Calculated properties

CoSi4TaTi2 (Pmmm) by PBE → volume 14 Å³ per atom
Al2LaO6Sc (P2_1/c) by PW91 (remark: doubtful: it includes the strain energy of another functional's geometry) → formation energy -3.2 eV per atom
OSn (Pmn2_1) by rVV10 (remark: without LO-TO splitting) → highest zone-center phonon 460 cm⁻¹
AlP (P6_3mc), keeping the AlAs lattice by PBE → bulk modulus 47 GPa; vs experiment: unstrained AlP (F-43m): bulk modulus 95 GPa
hcp Ru (P63/mmc), +1.5% biaxial strain in the (10-10) plane by PBEsol → density of states within about 0.2 eV of the Fermi level 0.824 states/eV per atom, mean Fermi velocity 6.401 10⁵ m/s, energy relative to the unstrained cell 13.15 meV/atom, mean in-plane stress, positive in tension 10.37 GPa
NbAsI (P-6m2) by rev-vdW-DF2 → density 6.953 g/cm³, mean distance to the nearest neighbour 2.734 Å, lattice constant a 3.506 Å, lattice constant c 13.22 Å, mean distance from the As site to its 4 nearest neighbours 2.815 Å
Ta3NbV4O20 (Pm) by PBE+U → magnetic moment 0.0 μB per atom
fcc Co, +1.2% isotropic strain within the (001) plane by r2SCAN → magnetic moment 1.9 μB per atom; vs experiment: unstrained Co (fcc, Fm-3m): saturation moment per atom 1.7 μB (approximate value)
GeHfN8Si4 (R3m), -3% isotropic strain within the (10-10) plane by r2SCAN → hole mass (harmonic mean over directions) 0.728 m_e
KMgAs (P4/nmm), +3% biaxial strain in the (100) plane by PET-OMAD-S (machine-learned potential) → volume 28 Å³ per atom
NiPS3 (C2/m), -1% biaxial strain in the (001) plane by r2SCAN+rVV10 → computed band gap 1.4 eV; vs experiment: unstrained NiPS3 (C2/m): band gap 1.6 eV
α-quartz GeO2 (P3221) by HSE06 → computed smallest direct gap 5.187 eV; vs experiment: band gap 6.6 eV (hexagonal, quartz type)
Al2LaO6Y (Pm) by SevenNet-l3i5 (machine-learned potential) → lowest optical phonon at the zone centre (negative if imaginary) -203.9 cm⁻¹
Al4NiPt3 (R3), +0.5% isotropic strain within the (0001) plane by rev-vdW-DF2 → density of states within about 0.2 eV of the Fermi level 0.190 states/eV per atom
HfO8Ti2V (Cmmm), uniaxial strain ∥ [100]: +1.6% by vdW-DF-C09 → largest spin moment on one atom 0.827 μB
TaGe (P63/mmc) by r2SCAN → volume 22 Å³ per atom